SnSi3O8 (space group No. 10) was studied in MACE-MPA-0 (machine-learned potential), where its volume equals 9 Å³/atom.
Within MACE-MPA-0 (machine-learned potential), CdMg5O6 (space group No. 156) (P = 8 GPa) is found to have a volume of 12 Å³/atom.
Within PBEsol, HgZnS2 (space group No. 156) is found to have a volume of 22 Å³/atom.
InAlPAs (space group No. 25) (P = 2 GPa) was studied in PBEsol, where its volume equals 23 Å³/atom.
CuBiTeCl2 (space group Cmcm) was studied in r2SCAN+D3(BJ), where its volume equals 25 Å³/atom.
NbAs (space group No. 187) was studied in optB88-vdW, where its volume equals 18 Å³/atom. In the lab, NbAs (I41md) shows a volume of 17.39 Å³/atom (diffraction).
Within PET-OMAD-S (machine-learned potential), CoNiSi4 (space group No. 12) is found to have a volume of 13 Å³/atom.
Within SevenNet-l3i5 (machine-learned potential), Sr2TiSnO6 (space group No. 123) is found to have a volume of 13 Å³/atom.
Within PET-OMat-S (machine-learned potential), Ti2CN (space group No. 123) is found to have a volume of 10 Å³/atom.
Ge5Si3 (space group No. 156) (P = 2 GPa) was studied in PBE, where its volume equals 22 Å³/atom.
Within PBEsol, α-Al (P = 16 GPa) is found to have a volume of 14 Å³/atom. In the lab, Al (Fm-3m) at ambient pressure shows a volume of 16.41 Å³/atom (diffraction).
Within r²SCAN, CuGaW2O8 (space group No. 3) ([001] axis strained uniaxially by -2.4%) is found to have a volume of 11 Å³/atom.
orthorhombic LaYO3 (space group Pnma) was studied in PBEsol, where its volume equals 15 Å³/atom.
Within MACE-MPA-0 (machine-learned potential), GaB12C2 (space group No. 166) ([0001] axis strained uniaxially by -1.2%) is found to have a volume of 8 Å³/atom.
HfSiC2 (space group No. 156) was studied in PET-MAD-S 1.6 (machine-learned potential), where its volume equals 13 Å³/atom.
Within PBE, SnSi2Ge3 (space group No. 8) (ordered, space group Cm) is found to have a volume of 24 Å³/atom.